Simulation summary

[HSE] rhombohedral ordered Mg0.25Hg0.75Te [R3m]: calculated electronic band gap = 0.39 eV
[SevenNet-0 (machine-learned potential)] tetragonal Al4Ag3AuSr2 [P-4m2], Sr_i×, 30-atom host supercell, chemical potentials taken from the elemental phases: formation energy E_f = 2.15 eV
[r2SCAN+rVV10] orthorhombic In2Cu7FeMg2 [Cmm2], two dopants in close proximity: electronic density of states near the Fermi level (within about 0.4 eV) = 0.446 states/eV per atom, spin polarization near E_F = -13.79 %, total magnetization of the cell = 5.835 μB, maximum spin magnetic moment on a single atom = 2.977 μB
[PET-OMAD-S (machine-learned potential)] tetragonal InAg4Sc5 [P4/mmm]: average volume per atom = 19.8 Å³ per atom
[OFR2] trigonal Al6Cu2CoRh [P3m1], Rh_Al× (next to 6 Al, 3 Co, 1 Cu and 1 Rh), calculated in a cell of 30 atoms: electronic density of states near the Fermi level (within about 0.4 eV) = 0.449 states/eV per atom
[r²SCAN] orthorhombic AlTl2AgCa [F222]: average volume per atom = 24.8 Å³ per atom
[PET-OMat-S+D3(BJ) (machine-learned potential)] HgSe [Cm]: average volume per atom = 29.5 Å³ per atom; vs observed: HgSe (F-43m): volume 27.98 Å³/atom (diffraction)
[LDA (VWN)] rhombohedral Y2CBr2 [R-3m], two-dimensional structure, N = 2 layers (remark: doubtful): hole conductivity effective mass (directional harmonic mean) = 0.699 m_e
[PET-OMat-S (machine-learned potential)] hexagonal Al2Pt3 [P63/mmc], (0001) slab, 13.0 Å thick film: γ_surf = 0.78 J/m2
[GGA-PBEsol] LaCoN3 [C2/m], (010) surface, 8.0 Å film: calculated direct gap E_g,dir = 0.216 eV
[MACE-MPA-0+D3(BJ) (machine-learned potential)] Sc3In3Al2N8 [P3m1], neutral Sc vacancy, 32-atom cell, from the pure elements: formation energy E_f = 8.31 eV
[r²SCAN] Zn7Se2Te5 [Cm], Cl substituting for Te (site 5 of 5), 1 in 15: length of lattice vector a = 7.351 Å, lattice constant b = 4.235 Å, c = 24.32 Å, average bond length at the dopant site (4 nearest neighbors) = 2.646 Å, ΔV/V (per-atom volumes) = 0.102 %